ZrTiO4 in P2/c was studied in GGA-PBEsol, where its E_f equals -3.3 eV atom⁻¹. When ZrTiO4 (alloy, Pbcn) is measured, the formation enthalpy is -2024 kJ/mol, or -3.497 eV/atom (298 K, oxide-melt solution calorimetry).
α-sodium ferrite in R-3m was studied in GGA-PBE (remark: not the ground state), where its E_f equals -1.3 eV atom⁻¹. In the lab, NaFeO2 (R-3m) shows a formation enthalpy of -698 kJ/mol (trigonal, 298 K).
Within revPBE, YGaAlN3 in Cm is found to have an E_f of -1.2 eV atom⁻¹.
Within PET-OMat-S (machine-learned potential), Ni2Pt2GeSi3 in Pm is found to have an E_f of -0.5 eV atom⁻¹.
Within PBE+D3(BJ), Hf2I3P3 in Pm is found to have an E_f of -0.6 eV atom⁻¹.
CuTa in R-3m was studied in GGA-PBEsol, where its E_f equals 0.3 eV atom⁻¹.
β-FeP4 in C2/c was studied in LDA (remark: doubtful: it includes the strain energy of another functional's geometry), where its E_f equals -0.5 eV atom⁻¹.
Within rev-vdW-DF2, ordered Hf0.25Zr0.75Se2 in P-3m1 (remark: doubtful: it includes the strain energy of another functional's geometry) is found to have an E_f of -1.4 eV atom⁻¹.
Within WC, β-beryllium oxide (remark: doubtful: it includes the strain energy of another functional's geometry) is found to have an E_f of -2.8 eV atom⁻¹. As measured, BeO (P63mc) has a formation enthalpy of -599 kJ/mol, or -3.1 eV/atom (298 K).
calcite-type strontium carbonate was studied in GGA-PBEsol, where its E_f equals -2.3 eV atom⁻¹. Measurements on SrCO3 (Pnma) find a formation enthalpy of -290.9 kcal/mol (298 K).
Within r²SCAN, MgO2Sr in Pnma (remark: doubtful: it includes the strain energy of another functional's geometry) is found to have an E_f of -2.9 eV atom⁻¹.
LaYTa2O8 in C2 was studied in GGA-PBEsol, where its E_f equals -3.3 eV atom⁻¹.
BeCd4Se2Te3 in Cm was studied in LDA (remark: doubtful: it includes the strain energy of another functional's geometry), where its E_f equals -0.4 eV atom⁻¹.
Li8O16S3Se in P1 was studied in r²SCAN+rVV10 (remark: doubtful: it includes the strain energy of another functional's geometry), where its E_f equals -2.0 eV atom⁻¹.
AlAsCr2 in P21 was studied in GGA-PBEsol, where its E_f equals -0.1 eV atom⁻¹.
Within rSCAN, ordered Cu2MnSi0.5Ge0.5S4 in Pm (remark: doubtful: it includes the strain energy of another functional's geometry) is found to have an E_f of -0.7 eV atom⁻¹.